Computed values

DFT (PBE) gives h-MgO (-2.4% biaxial strain parallel to (11$\bar{2}$0)) (remark: doubtful; without LO-TO splitting) a highest phonon wavenumber at q = 0 (without LO–TO splitting) of 577 1/cm. Measurements on unstrained MgO (rocksalt, Fm-3m) find a highest zone-centre phonon of 401 cm⁻¹ (powder, IR absorption).
MACE-MPA-0 (machine-learned potential) gives PtCo (space group No. 12) (remark: without LO-TO splitting) a highest phonon wavenumber at q = 0 (without LO–TO splitting) of 221 1/cm.
DFT (PBE) gives BiCuSeO (space group No. 129) (under an applied pressure of 16 GPa) (remark: without LO-TO splitting) a highest phonon wavenumber at q = 0 (without LO–TO splitting) of 462 1/cm.
MACE-MPA-0 (machine-learned potential) predicts that In$_{2}$GaPAs$_{2}$ (space group No. 8) (remark: without LO-TO splitting) has a highest phonon wavenumber at q = 0 (without LO–TO splitting) of 323 1/cm.
GFN1-xTB (tight binding) predicts that HfSi5C6 (space group Pm) (remark: without LO-TO splitting) has a highest phonon wavenumber at q = 0 (without LO–TO splitting) of 819 1/cm.
SevenNet-0 (machine-learned potential) gives GeZr$_{3}$O$_{8}$ (space group No. 166) (remark: without LO-TO splitting) a highest phonon wavenumber at q = 0 (without LO–TO splitting) of 577 1/cm.
PBE+D3(BJ) predicts that Mg$_{3}$SeTe$_{2}$ (space group No. 156) (remark: without LO-TO splitting) has a highest phonon wavenumber at q = 0 (without LO–TO splitting) of 309 1/cm.
PET-OMat-S (machine-learned potential) predicts that alpha-cristobalite GeO$_{2}$ (space group No. 92) (-1.2% biaxial strain parallel to (001)) (remark: without LO-TO splitting) has a highest phonon wavenumber at q = 0 (without LO–TO splitting) of 887 1/cm. Experimentally, unstrained GeO2 (rutile-type, P42/mnm) has a highest zone-centre phonon of 873 cm⁻¹ (300 K, micro-Raman spectroscopy).
DFT (PBEsol) predicts that AlN (space group Fm-3m) (+3.6% shear strain between [001] and [110]) (remark: doubtful: differences from other cells or methods may come from unequal k-meshes, smearings or other settings; without LO-TO splitting) has a highest phonon wavenumber at q = 0 (without LO–TO splitting) of 468 1/cm. Measurements on AlN (F-43m) find a highest zone-centre phonon of 646 cm⁻¹ (film, infrared spectroscopic ellipsometry).
r2SCAN+D3(BJ) predicts that HfPtS$_{2}$Se$_{2}$ (space group No. 156) (remark: without LO-TO splitting) has a highest phonon wavenumber at q = 0 (without LO–TO splitting) of 325 1/cm.
PET-OMAD-S (machine-learned potential) predicts that Sn$_{4}$ZnTe$_{5}$ (space group No. 139) (remark: without LO-TO splitting) has a highest phonon wavenumber at q = 0 (without LO–TO splitting) of 134 1/cm.
DFT (PBEsol) predicts that diamond (C) (remark: without LO-TO splitting) has a highest phonon wavenumber at q = 0 (without LO–TO splitting) of 1306 1/cm. Measurements on it find a highest zone-centre phonon of 1332 cm⁻¹ (diamond, single crystal, T2g, Raman).
SCAN predicts that L10 TiGa (remark: without LO-TO splitting) has a highest phonon wavenumber at q = 0 (without LO–TO splitting) of 261 1/cm.
CHGNet 0.3.0+D3(BJ) (machine-learned potential) predicts that WSSe (space group No. 164) (uniaxial ε_[11$\bar{2}$0] = +1.5%, ε$_{⊥}$ = 0) (remark: without LO-TO splitting) has a highest phonon wavenumber at q = 0 (without LO–TO splitting) of 381 1/cm. As measured, WSSe (P3m1) has a highest zone-centre phonon of 422 cm⁻¹ (film, 1 layer, 10 K, Raman).
MACE-MPA-0 (machine-learned potential) gives CaCNP (space group No. 160) (remark: without LO-TO splitting) a highest phonon wavenumber at q = 0 (without LO–TO splitting) of 1775 1/cm.
DFT-LDA predicts that cubic PbTiO3 (space group Pm-3m) (remark: without LO-TO splitting) has a highest phonon wavenumber at q = 0 (without LO–TO splitting) of 509 1/cm. Experiment gives PbTiO3 (tetragonal, P4mm) a highest zone-centre phonon of 794 cm⁻¹ (single crystal, A1(LO3) mode, Raman).
DFT (PBEsol) gives a two-dimensional crystal of GeSe (biaxial in-plane strain ε = +1.5%) (remark: without LO-TO splitting) a highest phonon wavenumber at q = 0 (without LO–TO splitting) of 242 1/cm.
DFT (PBEsol) gives AlB$_{2}$N$_{3}$ (space group No. 156) (remark: without LO-TO splitting) a highest phonon wavenumber at q = 0 (without LO–TO splitting) of 1221 1/cm.
PET-OMAD-S (machine-learned potential) gives In$_{6}$AlSb$_{7}$ (space group No. 119) (remark: without LO-TO splitting) a highest phonon wavenumber at q = 0 (without LO–TO splitting) of 300 1/cm.
MACE-MPA-0+D3(BJ) (machine-learned potential) gives Bi$_{2}$S$_{2}$Te (space group No. 109) (remark: without LO-TO splitting) a highest phonon wavenumber at q = 0 (without LO–TO splitting) of 307 1/cm.
rev-vdW-DF2 gives AsI$_{3}$ (space group No. 173) (in the unit cell of PI$_{3}$) (remark: without LO-TO splitting) a highest phonon wavenumber at q = 0 (without LO–TO splitting) of 194 1/cm. Experiment gives unstrained AsI3 (R-3) a highest zone-centre phonon of 216 cm⁻¹ (solid-state vibrational spectra).
SevenNet-l3i5 (machine-learned potential) predicts that Sn2AlTaO6 (space group P4/mmm) (remark: without LO-TO splitting) has a highest phonon wavenumber at q = 0 (without LO–TO splitting) of 721 1/cm.
DFT (PBEsol) gives KCdI3 (space group Pm-3m) (at 6 GPa) (remark: without LO-TO splitting) a highest phonon wavenumber at q = 0 (without LO–TO splitting) of 194 1/cm.
optB88-vdW gives 2H-WSe$_{2}$ (-2.4% biaxial strain parallel to (0001)) (remark: without LO-TO splitting) a highest phonon wavenumber at q = 0 (without LO–TO splitting) of 302 1/cm. When unstrained WSe2 (P63/mmc) is measured, the highest zone-centre phonon is 310 cm⁻¹ (resonant Raman scattering).
DFT (PBE) predicts that Al2AsSb (space group R3m) (remark: without LO-TO splitting) has a highest phonon wavenumber at q = 0 (without LO–TO splitting) of 346 1/cm.
MACE-MPA-0 (machine-learned potential) predicts that ordered Ba$_{0.5}$Ca$_{0.5}$PbO$_{3}$ (space group No. 123) (remark: without LO-TO splitting) has a highest phonon wavenumber at q = 0 (without LO–TO splitting) of 673 1/cm.
PET-OMAD-S (machine-learned potential) predicts that IrO2 (space group P42/mnm) (+1% uniaxial strain along [001]) (remark: without LO-TO splitting) has a highest phonon wavenumber at q = 0 (without LO–TO splitting) of 771 1/cm. In experiments on unstrained IrO2 (rutile, P42/mnm), the highest zone-centre phonon is 752 cm⁻¹ (A1g, highest of Raman-active modes only, Raman scattering).
r2SCAN meta-GGA gives Na2Be2O3 (space group P21/c) (remark: without LO-TO splitting) a highest phonon wavenumber at q = 0 (without LO–TO splitting) of 840 1/cm.
PET-OMat-S (machine-learned potential) predicts that CuCoSeTe (space group R3m) (remark: without LO-TO splitting) has a highest phonon wavenumber at q = 0 (without LO–TO splitting) of 185 1/cm.
PBE+D4 gives CdI2-type MgBr$_{2}$ (space group No. 164) (remark: without LO-TO splitting) a highest phonon wavenumber at q = 0 (without LO–TO splitting) of 302 1/cm.
GFN1-xTB (tight binding) predicts that ordered W$_{0.5}$Mo$_{0.5}$SSe (space group No. 6) (remark: without LO-TO splitting) has a highest phonon wavenumber at q = 0 (without LO–TO splitting) of 397 1/cm.
DFT (PBEsol) predicts that NbSiC$_{2}$ (space group No. 156) (remark: without LO-TO splitting) has a highest phonon wavenumber at q = 0 (without LO–TO splitting) of 715 1/cm.